formula	symmetry	measured	functional	result
thortveitite (Sc2Si2O7)	-	Young's modulus = 229 GPa (beta (type C), ceramic, 300 K, nanoindentation)	PBE	shear modulus (VRH average) 71.76 GPa; E_VRH 187.0 GPa; Poisson's ratio (Voigt–Reuss–Hill average) 0.303; polycrystalline longitudinal sound velocity 8.763 km s⁻¹; polycrystalline shear wave velocity 4.659 km s⁻¹; Debye temperature derived from elastic moduli 681.1 K
Mg3Sn2SiN6	P31m	-	PET-OMat-S+D3(BJ) (machine-learned potential)	shear modulus (VRH average) 66.98 GPa; E_VRH 171.6 GPa; Γ-point frequency of the computational cell's topmost phonon branch 952.1 1/cm; mixing enthalpy with respect to P3m1 MgSnN2 and P3m1 MgSiN2 -34.96 meV atom⁻¹; Poisson's ratio (Voigt–Reuss–Hill average) 0.281; polycrystalline longitudinal sound velocity 6.944 km s⁻¹
L12 Ni3Fe	Pm-3m	C11 = 246 GPa (298 K), C12 = 148 GPa (298 K), C44 = 124 GPa (298 K)	PET-OMat-S (machine-learned potential)	shear modulus (VRH average) 95.16 GPa; E_VRH 238.5 GPa; elastic tensor component C11 237.9 GPa; elastic tensor component C12 122.8 GPa; elastic tensor component C44 133.3 GPa; Poisson's ratio (Voigt–Reuss–Hill average) 0.253
clausthalite (PbSe)	-	shear modulus = 25.3 GPa (300 K, from measured sound speeds, ultrasonic pulse-echo), Young's modulus = 64.8 GPa, C11 = 123.7 GPa (300 K), C12 = 19 GPa (cubic), C44 = 15.9 GPa (300 K), Poisson's ratio = 0.29 (300 K, from measured sound speeds, ultrasonic pulse-echo)	SCAN	shear modulus (VRH average) 29.95 GPa; E_VRH 75.86 GPa; elastic tensor component C11 131.9 GPa; elastic tensor component C12 15.19 GPa; elastic tensor component C44 18.51 GPa; Poisson's ratio (Voigt–Reuss–Hill average) 0.266
MgCdZr2Ni4In2	Amm2	-	PET-OMat-S (machine-learned potential)	shear modulus (VRH average) 37.58 GPa; E_VRH 100.3 GPa; Γ-point frequency of the computational cell's topmost phonon branch 245.8 1/cm
In3GaN2As2	Pm	-	PET-OMat-S (machine-learned potential)	shear modulus (VRH average) 31.78 GPa; E_VRH 83.62 GPa; Γ-point frequency of the computational cell's topmost phonon branch 486.1 1/cm; mixing enthalpy with respect to Pmc21 In2NAs and Pmc21 Ga2NAs 48.87 meV atom⁻¹; Poisson's ratio (Voigt–Reuss–Hill average) 0.316; HV (empirical estimate) 4.798 GPa
c-Si	-	shear modulus = 65 GPa (single crystal, approximate), Young's modulus = 165 GPa, C11 = 165 GPa (293 K), C12 = 65.23 GPa (diamond cubic, single crystal), C44 = 79.6 GPa (cubic, single crystal, 298 K), Poisson's ratio = 0.23 (substrate, approximate)	GFN1-xTB (tight binding)	shear modulus (VRH average) 47.10 GPa; E_VRH 119.0 GPa; elastic tensor component C11 129.4 GPa; elastic tensor component C12 61.35 GPa; elastic tensor component C44 58.55 GPa; Poisson's ratio (Voigt–Reuss–Hill average) 0.264
In3PAs2	Imm2	-	PET-OMat-S (machine-learned potential)	shear modulus (VRH average) 27.68 GPa; E_VRH 70.31 GPa; Γ-point frequency of the computational cell's topmost phonon branch 291.6 1/cm; Poisson's ratio (Voigt–Reuss–Hill average) 0.270; HV (empirical estimate) 4.179 GPa; polycrystalline longitudinal sound velocity 4.154 km s⁻¹